Simulation summary

r2SCAN run on Na5SnSb [R3m, no. 160] finished: formation energy = -0.32 eV/atom
r2SCAN+rVV10 run on Be5Sb2Br4 [P31m, no. 157] finished: formation energy = -0.42 eV/atom
HSE06+D3 run on K2Pb2Ge2O7 [P-3, no. 147] finished: formation energy = -1.68 eV/atom
HSE06 run on MgZnGa4N4 [P-3m1, no. 164] finished: formation energy = -0.33 eV/atom
r2SCAN run on CuZn3 [P63/mmc, no. 194] finished: formation energy = -0.09 eV/atom; vs expt.: CuZn3 (phase not stated): formation enthalpy -30.1 kJ/mol (298 K)
r2SCAN run on Ca3SbN [R-3m, no. 166] finished: formation energy = -1.26 eV/atom
r2SCAN+rVV10 run on antimony triiodide [R-3c, no. 167] finished: formation energy = -0.30 eV/atom; vs expt.: SbI3 (hexagonal, R-3): formation enthalpy -100.4 kJ/mol (298 K)
r2SCAN run on Li2FeNiH6 [Fm-3m, no. 225] finished: formation energy = -0.14 eV/atom
r2SCAN run on LaMg3NiIn [Cmcm, no. 63] finished: formation energy = -0.27 eV/atom
r2SCAN+rVV10 run on Sc3Ni2PtBi3 [I-4m2, no. 119] finished: formation energy = -0.81 eV/atom
r2SCAN run on Cs2NaLaI6 [Fm-3m, no. 225] finished: formation energy = -1.73 eV/atom
r2SCAN run on rock-salt germanium telluride finished: formation energy = 0.00 eV/atom; vs expt.: GeTe (R3m): formation enthalpy -49.5 kJ/mol, or -0.2565 eV/atom (powder, 298 K)
r2SCAN run on LiY2Pb6 [Fm-3m, no. 225] finished: formation energy = -0.24 eV/atom
r2SCAN run on ZrTa2Tc2Os [Pmma, no. 51] finished: formation energy = -0.58 eV/atom
r2SCAN+rVV10 run on MgAl2Te3Se [R3m] finished: formation energy = -0.79 eV/atom
r2SCAN+D4 run on PtHfSe2S2 [R-3m, no. 166] finished: formation energy = -1.12 eV/atom